{"formula": "CSi2", "sg": "P3m1", "xc": "DFT-PBEsol", "volume [Å3/atom]": 12.6}
{"formula": "PtPdSi2", "sg": "Pmc2_1", "case": "-1% (001) biaxial strain", "xc": "SevenNet-0 (machine-learned potential)", "volume [Å3/atom]": 15.2}
{"formula": "SnZnTe2", "sg": "P-6m2", "xc": "rev-vdW-DF2", "volume [Å3/atom]": 37.6}
{"formula": "Li4AgF5", "sg": "R-3m", "case": "+1% (0001) biaxial strain", "xc": "DFT-PBE", "volume [Å3/atom]": 9.7}
{"formula": "TiMoGe2", "sg": "P-6m2", "case": "+2.4% biaxial strain in the (0001) plane", "xc": "DFT-r2SCAN", "volume [Å3/atom]": 16.2}
{"formula": "PbGePBr", "sg": "Pmn2_1", "case": "-1% (010) biaxial strain", "xc": "DFT (LDA)", "volume [Å3/atom]": 23.6}
{"formula": "GaAlP2", "sg": "P-4m2", "case": "+0.5% biaxial strain in the (001) plane", "xc": "DFT-PBE", "volume [Å3/atom]": 21.0}
{"formula": "ordered Hf0.25Ti0.75O2", "sg": "Cmmm", "xc": "GFN1-xTB (tight binding)", "volume [Å3/atom]": 9.7}
{"formula": "Ti2NBr", "sg": "P-6m2", "case": "+1% (0001) biaxial strain", "xc": "PET-OMat-S (machine-learned potential)", "volume [Å3/atom]": 13.9}
{"formula": "BeZnSTe", "sg": "Cm", "case": "+1.6% (001) biaxial strain", "xc": "DFT-r2SCAN", "volume [Å3/atom]": 21.2}
{"formula": "TiCu", "sg": "P-6m2", "measured": "TiCu (P4/mmm): volume = 14.08 Å³/atom (diffraction)", "xc": "PET-OMat-S (machine-learned potential)", "volume [Å3/atom]": 14.4}
{"formula": "CeRhIn5", "sg": "P4/mmm", "case": "-2.4% biaxial strain in the (001) plane", "xc": "MACE-MPA-0 (machine-learned potential)", "volume [Å3/atom]": 23.3}